Calculated properties

Compound; Space group; Case; Theory; Result; experimental value
iridium nickel palladium silicide Ir₄NiPd₃Si₄; I-42m; -; HSE06 hybrid DFT; computed band gap 0.00 eV; -
ordered In₀.₅Al₀.₅P; P-4m2; under an applied pressure of 0.5 GPa; DFT-LDA; computed band gap 1.29 eV; In0.5Al0.5P (alloy, F-43m): smallest direct gap = 2.69 eV (film, 5 K)
titanium tungsten carbide Ti₄WC₄; I4/m; -; r2SCAN meta-GGA; lowest optical phonon at the zone centre (negative if imaginary) 159.1 cm⁻¹; -
InGaMgO4; Imma; -; DFT (PBEsol); "transverse speed of sound in a polycrystal 3.471 km/s; elastic Debye temperature 510.2 K"; -